Within PET-OMat-S (machine-learned potential), trigonal CdMg₃Se₆Zn₂ (No. 156) (remark: without LO-TO splitting) is found to have a highest phonon wavenumber at q = 0 (without LO–TO splitting) of 311 cm^-1.

1T'-molybdenum ditelluride was studied in PBE+D3(BJ), where its shortest Te–neighbor distance in the first coordination shell equals 2.701 Å and its maximum distance from Te to its first-shell neighbors equals 2.804 Å.

Within r²SCAN+D3(BJ), trigonal ordered Sn₀.₁₂₅Ge₀.₆₂₅Si₀.₂₅ (No. 156) (-1% uniaxial strain along [0001]) is found to have an average volume per atom of 23.1 A^3/atom.

Within r2SCAN, orthorhombic ZnSiN2 (Pna21) (+2.4% biaxial strain in the (010) plane) is found to have a strain energy per atom of 15.39 meV atom⁻¹ and a half-trace of the in-plane stress tensor (compression negative) of 9.982 GPa.

Within PBEsol+D3, In3P2As (I-4m2) is found to have an energy relative to the ordered C222 structure of 0.464 meV atom⁻¹.

tetragonal As₂CdHfO₈ (No. 119) (-1.6% biaxial strain in the (001) plane) was studied in CHGNet 0.3.0 (machine-learned potential), where its strain energy per atom equals 3.358 meV atom⁻¹ and its half-trace of the in-plane stress tensor (compression negative) equals -2.923 GPa.

Within LDA, tetragonal BHfPt₆Zr (No. 99) is found to have a DOS within ~0.2 eV of EF of 0.304 states/eV per atom.

Within GFN1-xTB (tight binding), trigonal ordered W₀.₅Mo₀.₅S₁.₅Se₀.₅ (No. 156) (+3% uniaxial strain along [1-100]) is found to have a direction-averaged hole mass mh (harmonic mean) of 0.753 mₑ, a strain energy per atom of 7.551 meV atom⁻¹ and a uniaxial stress σ (positive in tension) of 4.419 GPa.

hcp Cd (P63/mmc) was studied in PBE, where its average volume per atom equals 23.0 A^3/atom. Experimentally, it has a volume of 21.59 Å³/atom (diffraction).

trigonal ordered Hg₀.₂₅Mg₀.₇₅S₀.₇₅Se₀.₂₅ (No. 156) was studied in PBE (remark: doubtful), where its static relative permittivity equals 9.6.

orthorhombic KO₅V₂ (No. 59) was studied in PBEsol, where its Debye temperature ΘD from the average sound velocity equals 409.9 K.

Within PBEsol, orthorhombic Ag₃Au₃Sn₂ (No. 25) (at 10 GPa) is found to have an a-axis length of 2.942 Å, a cell length b of 9.175 Å, a lattice parameter c of 5.162 Å, a crystal density of 13.73 g/cm^3, an average nearest-neighbor distance of 2.818 Å and a shortest Sn–neighbor distance in the first coordination shell of 2.915 Å.

monoclinic C₆Nb₃Ta₂V (No. 12) (+2.25% biaxial strain in the (100) plane) was studied in PET-OMAD-S (machine-learned potential), where its average volume per atom equals 11.0 A^3/atom.

cubic gallium phosphide (+1% biaxial strain in the (110) plane) was studied in PBEsol0, where its theoretical Eg (direct) equals 3.134 eV. When unstrained GaP (zincblende, F-43m) is measured, the smallest direct gap is 2.8 eV (Γ15v to Γ1c).

monoclinic titanium tetrabromide (No. 15) (-2.4% biaxial strain in the (001) plane) was studied in PBE+D3(BJ), where its conduction-band effective mass equals 3.89 mₑ.

Within PBEsol, calcium magnesium metasilicate diopside (remark: without LO-TO splitting) is found to have a highest phonon wavenumber at q = 0 (without LO–TO splitting) of 1044 cm^-1. Experimentally, it has a highest zone-centre phonon of 1074 cm⁻¹ (powder, FTIR absorption peak).